First-principles data

PbPr2Sc2O7 in I4/mmm, at 2 GPa; GGA-PBEsol; cell volume per atom 13.6 A^3/atom
LiCN in Pmmn; GGA-PBEsol; cell volume per atom 11.4 A^3/atom; vs measured: LiCN (Pnma): volume = 17.69 Å³/atom (diffraction)
LaIrPd in Imma, +3% biaxial strain in the (001) plane; CHGNet 0.3.0 (machine-learned potential); cell volume per atom 20.1 A^3/atom
In₆WO₁₂ in R3̄, +1.2% uniaxial strain along [0001]; GGA-PBEsol; cell volume per atom 12.4 A^3/atom; vs measured: unstrained In6WO12 (R-3): volume = 12.19 Å³/atom (diffraction)